Computed values

| crystal | space group | functional | remark | result | expt. |
|---|---|---|---|---|---|
| NaLiSi4N6 | Cm | PBEsol | - | direction-averaged optical dielectric constant 4.268; n_avg (long-wavelength limit, mean over directions) 2.066 | - |
| TiSiN2O | Cm | PBE | - | direction-averaged optical dielectric constant 5.365; n_avg (long-wavelength limit, mean over directions) 2.316 | - |
| ordered AgBr0.5Cl0.5 | P-4m2 | r2SCAN | - | direction-averaged optical dielectric constant 3.763; n_avg (long-wavelength limit, mean over directions) 1.940 | - |
| Na2LiBi3S6 | C2/m | PBE | - | direction-averaged optical dielectric constant 8.674; n_avg (long-wavelength limit, mean over directions) 2.945 | - |
| ordered Hf0.25Zr0.5Ti0.25O2 | Amm2 | PBEsol | - | direction-averaged optical dielectric constant 6.082; n_avg (long-wavelength limit, mean over directions) 2.466 | - |
| sphalerite (ZnS) | - | PBE | - | direction-averaged optical dielectric constant 5.943; n_avg (long-wavelength limit, mean over directions) 2.438; double refraction (ne − no) 0.000 | electronic permittivity = 5.13, refractive index = 2.26 (infrared ATR material); ZnS (wurtzite, P63mc): size of the birefringence = 0.004 (single crystal, at 1400 nm) |
| ordered Ba0.5Sr0.5Te2O6 | Amm2 | r2SCAN | - | direction-averaged optical dielectric constant 4.131; n_avg (long-wavelength limit, mean over directions) 2.033 | - |
| sulvanite-type Cu3TaS4 | P-43m | PBEsol | - | direction-averaged optical dielectric constant 6.473; n_avg (long-wavelength limit, mean over directions) 2.544; double refraction (ne − no) 0.000 | Cu3TaS4 (P-43m): refractive index = 2.45 (film, at 477 nm, optical interference fringes) |
| ordered AlP0.5As0.5 | Pmc2_1 | PBEsol | - | direction-averaged optical dielectric constant 8.982; n_avg (long-wavelength limit, mean over directions) 2.997 | - |
| ordered Al1.5In0.5BN3 | P1 | PBEsol | - | direction-averaged optical dielectric constant 5.349; n_avg (long-wavelength limit, mean over directions) 2.313 | - |
| AlGa3P4 | P-43m | PBEsol | - | direction-averaged optical dielectric constant 10.02; n_avg (long-wavelength limit, mean over directions) 3.165; double refraction (ne − no) 0.000 | - |
| ordered Sc0.25Al0.75N | P-43m | PBEsol | - | direction-averaged optical dielectric constant 5.379 | - |
| HfZrSn2O8 | Pmm2 | r2SCAN | - | direction-averaged optical dielectric constant 2.873; n_avg (long-wavelength limit, mean over directions) 1.695 | - |
| LiAgCl2 | P4/mmm | PBEsol | - | direction-averaged optical dielectric constant 4.258; n_avg (long-wavelength limit, mean over directions) 2.063 | - |
| AlN | F-43m | PBE | - | direction-averaged optical dielectric constant 4.617; n_avg (long-wavelength limit, mean over directions) 2.149; double refraction (ne − no) 0.000 | electronic permittivity = 4.2 (zinc blende); AlN (P63mc): refractive index = 2.15 (at 413.3 nm) |
| cubic double perovskite Sr2ZnWO6 | - | PBEsol | - | direction-averaged optical dielectric constant 4.795; n_avg (long-wavelength limit, mean over directions) 2.190; double refraction (ne − no) 0.000 | - |
| ordered Ga0.5Al0.5P0.5As0.5 | Cm | PBEsol | doubtful | direction-averaged optical dielectric constant 10.40; n_avg (long-wavelength limit, mean over directions) 3.224 | - |
| LiBaH3 | Pm-3m | PBEsol | - | direction-averaged optical dielectric constant 5.324; n_avg (long-wavelength limit, mean over directions) 2.307; double refraction (ne − no) 0.000 | - |
| PbAs2O6 | P-31m | PBEsol | - | direction-averaged optical dielectric constant 4.555; n_avg (long-wavelength limit, mean over directions) 2.134; double refraction (ne − no) -0.002 | refractive index = 2.2 (average index) |
| ordered Mg0.75Cd0.25O | P-43m | PBEsol | - | direction-averaged optical dielectric constant 3.653; n_avg (long-wavelength limit, mean over directions) 1.911; double refraction (ne − no) 0.000 | - |
| ordered YIn0.5Ga0.5O3 | R3 | PBEsol | - | direction-averaged optical dielectric constant 4.489; n_avg (long-wavelength limit, mean over directions) 2.119; double refraction (ne − no) -0.072 | - |
| HfSnGe2Si2N8 | P1 | PBEsol | - | direction-averaged optical dielectric constant 6.440; n_avg (long-wavelength limit, mean over directions) 2.538 | - |
| ordered Cd2P3I0.5Cl0.5 | C2 | PBEsol | doubtful: differences from other cells or methods may come from unequal k-meshes, smearings or other settings | direction-averaged optical dielectric constant 9.993; n_avg (long-wavelength limit, mean over directions) 3.161 | - |
| ordered Cs0.5K0.5HF2 | I422 | LDA | - | direction-averaged optical dielectric constant 2.056; n_avg (long-wavelength limit, mean over directions) 1.434; double refraction (ne − no) -0.011 | - |
| vacancy-ordered double perovskite Rb2PtCl6 | - | PBE | - | direction-averaged optical dielectric constant 3.048; n_avg (long-wavelength limit, mean over directions) 1.746; double refraction (ne − no) 0.000 | refractive index = 1.817 (powder, at 589 nm, grain immersion in white light) |
| Ge | P43212 | PBEsol | doubtful | direction-averaged optical dielectric constant 34.87; n_avg (long-wavelength limit, mean over directions) 5.905 | Ge (amorphous): refractive index = 4 (long-wavelength limit); Ge (cubic, Fd-3m): electronic permittivity = 16 |
| ordered Al0.5Sc0.25Ga0.25N | Cm | r2SCAN | - | direction-averaged optical dielectric constant 6.474; n_avg (long-wavelength limit, mean over directions) 2.545 | - |
| ordered Ga0.5Al0.5Sb0.5As0.5 | I2_12_12_1 | PBEsol | doubtful | direction-averaged optical dielectric constant 14.52 | - |
| ordered ZnSe0.75S0.25 | P-43m | LDA | - | direction-averaged optical dielectric constant 7.126; n_avg (long-wavelength limit, mean over directions) 2.670; double refraction (ne − no) 0.000 | - |
| Li4Na3AgS4 | P-43m | PBE | - | direction-averaged optical dielectric constant 4.220 | - |
| Cs2LiInCl6 | Fm-3m | PBEsol | - | direction-averaged optical dielectric constant 3.218; n_avg (long-wavelength limit, mean over directions) 1.794; double refraction (ne − no) 0.000 | - |
| ordered Al0.5Ga0.5BAs2 | P-42m | PBEsol | doubtful | direction-averaged optical dielectric constant 12.70; n_avg (long-wavelength limit, mean over directions) 3.563 | - |